Compound; Symmetry; Functional; Result; measured
SrLaPS; R3m; SevenNet-0 (machine-learned potential); atomic volume 28 Å^3/atom; -
Cd2Ga2O5; R3m; DFT-r2SCAN; "theoretical density 6.548 g/cm3; average nearest-neighbor distance ⟨d_NN⟩ 2.031 Å; a-axis lattice constant 3.274 Å; unit-cell parameter c 36.42 Å; average distance from the Ga site to the atoms in its nearest-neighbour shell 2.020 Å"; -
Al2SSe2; I4_1md; PBEsol+D3; calculated smallest direct gap 2.549 eV; -
K2O; P4_2/mnm; DFT (LDA); atomic volume 24 Å^3/atom; K2O (Fm-3m): volume 22.22 Å³/atom (diffraction)